DFT results

TiAl4, (100) film, about 11 Å thick ({210} on the underlying cubic axes), with Ga for the outermost Al
functional: DFT (PBE)
density of states within about 0.2 eV of the Fermi level: 0.562 states/eV per atom

wurtzite zinc monoxide (#186), (11$\bar{2}$0) face, 8.2 Å thick film
functional: DFT-LDA
remark: doubtful: it includes the strain energy of another functional's geometry
surface energy: 1.14 J/m2

monoclinic InSe (C2/m), sheet, 1 layer
functional: DFT-LDA
cleavage energy: 0.36 J/m2

rhombohedral lanthanum oxide fluoride
functional: DFT (PBEsol)
volume: 15.6 Å³/atom
experimental value: volume = 15.96 Å³/atom (diffraction)

CoFe$_2$Mn (#44), (0 1 0) face, 4.0 Å thick film
functional: r2SCAN meta-GGA
net magnetic moment: 2.87 μB/atom

WTiSe2Te2 (P-6m2), neutral Se-on-Te antisite, 24-atom cell
functional: DFT-LDA
density of states within about 0.4 eV of the Fermi level: 0.452 states/eV per atom

ordered Cd$_{0.5}$Hg$_{0.5}$Te (#8), neutral V$_{Te}$ (site 5 of 6), vs. pure elements, 36 atoms/cell
functional: r2SCAN meta-GGA
remark: doubtful: it includes the strain energy of another functional's geometry
formation energy: 1.57 eV

HfTi2N3 (I4/mmm)
functional: DFT (PBE)
lattice constant a: 3.089 Å
lattice constant c: 13.14 Å
density: 8.374 g/cm³
mean distance to the nearest neighbour: 2.107 Å
shortest distance between two atoms: 2.069 Å

hafnium(IV) silicate (#51)
functional: DFT (PBE)
lattice constant a: 5.577 Å
lattice constant b: 5.929 Å
lattice constant c: 8.356 Å
density: 3.252 g/cm³
mean distance to the nearest neighbour: 1.725 Å
mean distance from Si to its 4 nearest neighbours: 1.635 Å
experimental value: HfSiO4 (hafnon, zircon type, I41/amd): density = 7 g/cm³

Fe$_2$MnNi$_2$ (#107)
functional: MACE-MPA-0 (machine-learned potential)
elastic constant C44: 121.0 GPa

ordered Ge$_{0.1}$Si$_{0.9}$ (#160), As$_{Si}$ (site 9 of 9), sublattice concentration 1/36
functional: PET-OMat-S (machine-learned potential)
substitution energy: 0.33 eV

phi-AgIn2 (I4/mcm), (101) surface, 13.4 Å film
functional: PW91
work function: 4.04 eV

AlGa$_2$P$_3$ (#156), (11$\bar{2}$0) face, 5.7 Å thick film
functional: PET-MAD-S 1.6 (machine-learned potential)
surface energy: 0.98 J/m2

Ge$_3$STe$_2$ (#8), (0 1 0) face, 6.1 Å thick film
functional: DFT (PBEsol)
ionization energy: 4.74 eV

S$_2$Se$_4$Sn$_3$, Ga$_{Sn}$ (next to 3 S and 3 Se) in a sheet, sublattice concentration 1/9
functional: SevenNet-0 (machine-learned potential)
substitution energy: 0.02 eV

HfSSeSi$_2$Zr (#44)
functional: DFT (PBEsol)
volume: 17.1 Å³/atom

dimagnesium stannide (#189), (10$\bar{1}$0) face, 14.6 Å thick film
functional: AM05
remark: doubtful: it includes the strain energy of another functional's geometry
surface energy: 0.68 J/m2

bcc indium metal, (1 1 1) face, 8.8 Å thick film
functional: DFT (PBEsol)
remark: doubtful: it includes the strain energy of another functional's geometry
surface energy: 0.48 J/m2
experimental value: In (I4/mmm): mean surface energy = 0.6 J/m²

KNaO$_3$Ti (#15), neutral V$_{K}$, 36-site supercell
functional: DFT (PBEsol)
net spin moment of the cell: 0.998 μB
largest spin moment on one atom: 0.075 μB

rutile-type iridium(IV) oxide, P$_{O}$, sublattice concentration 1/16
functional: DFT (PBE)
lattice constant a: 4.605 Å
lattice constant c: 3.220 Å
mean distance from the doped site to its 3 nearest neighbours: 2.123 Å
change in volume per atom: 4.203 %

Co$_2$GePtSi$_2$Ti$_3$ (#38)
functional: PET-OMat-S (machine-learned potential)
volume: 14.0 Å³/atom

Ca2N (R-3m), (11-20) surface, 8.9 Å film
functional: DFT (PBEsol)
density of states within about 0.2 eV of the Fermi level: 0.337 states/eV per atom

CGeSi$_2$ (#156), (11$\bar{2}$0) face, 8.7 Å thick film
functional: DFT (PBE)
surface energy: 0.20 J/m2

CGe$_3$ (#156), neutral V$_{Ge}$ (next to 3 C), 36-site supercell
functional: GFN1-xTB (tight binding)
density of states within about 0.4 eV of the Fermi level: 0.224 states/eV per atom

AsGaIn$_2$Sb$_2$ (#8), (0 1 0) face, 6.7 Å thick film
functional: r2SCAN+D4
electron affinity: 4.38 eV

L11 CoPt, (11$\bar{2}$0) face, 5.3 Å thick film
functional: DFT-LDA
calculated band gap: 0.00 eV
experimental value: bulk CoPt (P4/mmm): band gap = 0 eV (metallic, no gap)

rutile-type silicon(IV) oxide, N$_{O}$, sublattice concentration 1/16
functional: r2SCAN meta-GGA
net spin moment of the cell: 1 μB
largest spin moment on one atom: 0.595 μB

Si$_4$TiV (#38), (0 1 0) face, 3.5 Å thick film
functional: optB88-vdW
remark: doubtful: it includes the strain energy of another functional's geometry
surface energy: 2.05 J/m2

Mo$_3$N$_4$V (#164), Ti$_{V}$, sublattice concentration 1/4
functional: DFT (PBE)
substitution energy: -1.01 eV

IrCo2Ni (Pmmm), (110) surface, 8.4 Å film
functional: revPBE
remark: not the ground state
net magnetic moment: 1.18 μB/atom

InSb (Cmc21), Ti substituting for In, under +3.6% of biaxial strain in the (11-20) plane, 12.5% Ti
functional: HSE06 hybrid DFT
remark: doubtful: the step to a band edge, which was taken from another method's bands, may not hold here
calculated gap between filled and empty levels: 0.000 eV

AuZr$_2$ (#139), (1 0 0) face, 6.6 Å thick film
functional: rev-vdW-DF2
remark: doubtful: it includes the strain energy of another functional's geometry
surface energy: 1.88 J/m2